Computed values

## Na3MnBr6 in C2/c, No. 15
r2SCAN+U+rVV10 results
average net Bader charge per Na atom: 0.87 e
average net Bader charge per Mn atom: 1.44 e
average net Bader charge per Br atom: -0.68 e

## Ag7Te in Fm-3m, No. 225
r2SCAN results
ΔE_f: 0.08 eV/atom

## La6CoAu2 in P2_1/c, No. 14
r2SCAN results
Bader volume averaged over La sites: 30.2 Å³
Bader volume averaged over Co sites: 23.1 Å³
Bader volume averaged over Au sites: 38.5 Å³

## Ba2CuUO6 in I4/m, No. 87
r2SCAN+U results
ΔE_hull: 16 meV/atom
mass density: 7.50 g/cc
formation enthalpy with spin-orbit coupling: -2.947 eV/atom

## MgPdPtAl in F-43m, No. 216
r2SCAN results
DOS at the Fermi level: 0.35 per eV per atom

## Zr3Au2 in P4/mmm, No. 123
r2SCAN results
R at λ = 450 nm: 46 %
R at λ = 550 nm: 55 %
R at λ = 633 nm: 60 %
R at λ = 650 nm: 61 %

## rutile NiF2 in P42/mnm
r2SCAN+U results
highest spin moment in any atom-centred sphere: 1.75 μ_B
splitting between spin-up and spin-down bands averaged over the top 1 eV of filled states: 0.048 eV
average spin splitting within 1 eV above the conduction band minimum: 0.040 eV
energy difference E_non-AM − E_AM between the most stable non-altermagnetic and altermagnetic orders: 4.4 meV per magnetic atom
experiment: ordered moment 1.96 μB (rutile with small orthorhombic distortion below TN, single crystal, for Ni, 10 K, high-energy nonresonant magnetic x-ray diffraction)

## Ca2Ir2Si2B in C2/m, No. 12
r2SCAN results
plasma frequency: 3.21 eV
root-mean-square Fermi velocity: 5.75 ×10⁵ m/s
ρλ: 29.4 ×10⁻¹⁶ Ω m²
plasma frequency along the direction where it is lowest: 1.98 eV
ħω_p (max): 3.83 eV
resistivity × MFP along the best axis: 22.5 ×10⁻¹⁶ Ω m²

## SrCrNpO6 in P-31c, No. 163
r2SCAN results
ΔE_f: -2.84 eV/atom

## Ti2AuC in R-3m
r2SCAN results
CIELAB lightness L*: 72
CIELAB a* (+ red, − green): -8
b*: 1
CIELAB chroma: 8

## TbCuSb2 in P4/nmm
r2SCAN results
interband imaginary permittivity ε″ at 3 eV: 19
interband imaginary permittivity ε″ at 5 eV: 8.8

## Ag3Zn3Al2 in C2/m, No. 12
r2SCAN results
second-order elastic constant C11: 159 GPa
second-order elastic constant C12: 99.0 GPa
second-order elastic constant C13: 44.1 GPa
second-order elastic constant C22: 127 GPa
second-order elastic constant C23: 79.4 GPa
second-order elastic constant C33: 138 GPa

## Cs2Cu3CoF12 in P1
r2SCAN+U results
principal component of the electric field gradient at the cobalt site: 15.6 ×10²¹ V/m²
EFG asymmetry (Co): 0.18
magnitude of the Co quadrupole coupling constant: 158 MHz
highest nuclear quadrupole resonance frequency of cobalt: 33.8 MHz

## FeGa2GeO6 in C2/c, No. 15
r2SCAN+U results
antiferromagnetic-to-paramagnetic transition temperature: 12 K
mean-field estimate of the ordering temperature: 32 K
asymptotic Curie temperature: 27 K
magnon bandwidth W: 7.5 meV
maximum magnon velocity v_max: 0.48 km/s
spin-wave velocity along the slowest direction: 0.20 km/s

## Gd4C2Br3 in Pnma, No. 62
r2SCAN results
average net Bader charge per Gd atom: 1.65 e
average net Bader charge per C atom: -2.17 e
average net Bader charge per Br atom: -0.75 e

## CeV2O6(IO3) in Pbcm, No. 57
r2SCAN results
electron effective mass along [001]: 8.1 m_0

## Y3Ru in Cmcm, No. 63
r2SCAN results
bulk elastic modulus: 54 GPa

## ScPdCu4 in F-43m, No. 216
r2SCAN results
DOS at the Fermi level: 0.70 per eV per atom

## Rh4CuGa3 in R-3m, No. 166
r2SCAN results
plasma frequency: 5.04 eV
root-mean-square Fermi velocity: 6.25 ×10⁵ m/s
ρλ: 12.9 ×10⁻¹⁶ Ω m²
plasma frequency along the direction where it is lowest: 4.50 eV
ħω_p (max): 5.29 eV
resistivity × MFP along the best axis: 12.1 ×10⁻¹⁶ Ω m²

## Hf4Zn2In5 in P2/m, No. 10
r2SCAN results
volume-normalized absorption cross section of a small nanosphere in water (400–700 nm): 12 μm²/μm³
volume-normalized absorption cross section of a small nanosphere in water (700–1350 nm): 4.1 μm²/μm³

## Li3VF6 in C2/c
HSE06 results
theoretical lowest direct bandgap: 3.64 eV

## LaMoB3 in P2_1/m, No. 11
r2SCAN results
second-order elastic constant C44: 138 GPa
second-order elastic constant C55: 110 GPa
second-order elastic constant C66: 124 GPa
second-order elastic constant C15: -25.1 GPa
second-order elastic constant C25: 7.2 GPa
second-order elastic constant C35: 14.7 GPa

## C8H17ClF2N3O2P in P-1, No. 2
HSE06 results
theoretical lowest direct bandgap: 5.34 eV
theoretical E_g^SOC: 5.34 eV

## Mg3ZnGa2 in Ibam, No. 72
r2SCAN results
bare intraband plasma frequency ħω_p: 6.05 eV
lowest bare plasma energy over all polarisations: 4.42 eV
lowest plasmon energy: 12.81 eV
percentage of solar radiation absorbed by an opaque slab: 30 %
luminous transmittance of a 10 nm thick film: 7 %
width of the energy range where the principal components of Re ε differ in sign: 0.00 eV

## Ta2NiB2 in Immm, No. 71
r2SCAN results
plasma frequency: 4.58 eV
root-mean-square Fermi velocity: 4.63 ×10⁵ m/s
ρλ: 11.2 ×10⁻¹⁶ Ω m²
plasma frequency along the direction where it is lowest: 3.78 eV
ħω_p (max): 5.30 eV
resistivity × MFP along the best axis: 8.59 ×10⁻¹⁶ Ω m²

## ScInO2Cl2 in Pmm2, No. 25
r2SCAN+rVV10 shifted to the HSE06 gap results
zero-frequency electronic refractive index: 1.86
electronic contribution to the dielectric constant: 3.46
index of refraction n for 589 nm light: 1.89
birefringence in the long-wavelength limit: 0.087
Δn(589 nm): 0.093
V_d: 35

## Mg3IrPd2Ga3 in P-62m, No. 189
r2SCAN results
average volume per atom: 16.1 A^3/atom

## Hf2Ni2SnGe in Pm
r2SCAN results
theoretical lowest direct bandgap including spin-orbit interaction: 0.51 eV

## Cs3Sb2Br9 in P-3m1, No. 164
r2SCAN+rVV10 results
number of electrons in occupied 5p states per Cs atom: 6.0
centroid of the occupied Cs 5p PDOS (E_VBM = 0): -7.81 eV
number of electrons in occupied 5s states per Sb atom: 1.9
centroid of the occupied Sb 5s PDOS (E_VBM = 0): -7.98 eV
number of electrons in occupied 5p states per Sb atom: 2.2
number of electrons in occupied 4p states per Br atom: 5.5

## Li2InRhO4 in P2/m, No. 10
r2SCAN results
m* of holes at 6° from the c-axis: 1.5 m_0
effective mass of holes in the b direction: 2.4 m_0
hole effective mass at 6° from the a* axis: 4.6 m_0

## SnSbSe in R-3m, No. 166
r2SCAN+rVV10 results
number of electrons in occupied 5s states per Sn atom: 1.7
centroid of the occupied Sn 5s PDOS (E_VBM = 0): -6.95 eV
number of electrons in occupied 5p states per Sn atom: 2.0
number of electrons in occupied 5s states per Sb atom: 1.7
centroid of the occupied Sb 5s PDOS (E_VBM = 0): -9.94 eV
number of electrons in occupied 5p states per Sb atom: 3.2

## RbCuMgF6 in Imma, No. 74
r2SCAN results
principal component of the electric field gradient at the rubidium site: 0.164 ×10²¹ V/m²
EFG asymmetry (Rb): 0.54
magnitude of the Rb quadrupole coupling constant: 0.531 MHz
highest nuclear quadrupole resonance frequency of rubidium: 0.278 MHz
principal component of the electric field gradient at the copper site: 4.43 ×10²¹ V/m²
EFG asymmetry (Cu): 0.12